Compound  Symmetry  Case  Theory  V/N [Å³ per atom]  measured
A15 Nb3Ge  Pm-3n  -  r²SCAN  17.0  volume = 17.25 Å³/atom (diffraction)
orthorhombic Ba₈La₄NO₁₁  Pmm2  -  r²SCAN  19.8  -
orthorhombic Sb₄Sc₅Se  Immm  -  r²SCAN  24.4  -
rhombohedral La₂MgMnO₆  R3̄  -  r²SCAN  11.6  -
orthorhombic CV₃  Cmcm  no spin  r²SCAN  11.3  -
orthorhombic AlSbTeZn  Pmn2₁  -  HSE06+D3  27.8  -
orthorhombic Cr₇Ho₈MoO₃₂  I222  -  r²SCAN+U  13.1  -
tetragonal Na₄Se₄Zr  P4₂/nmc  -  r²SCAN+rVV10  27.0  -
tetragonal GaN₄Ti₈  I4/m  -  r²SCAN  12.5  -
tetragonal InSe  I4/mmm  -  r²SCAN  25.0  -
orthorhombic AlInN₂  Pmc2₁  -  r²SCAN  12.8  -
monoclinic FeGeU  -  -  r²SCAN  18.0  -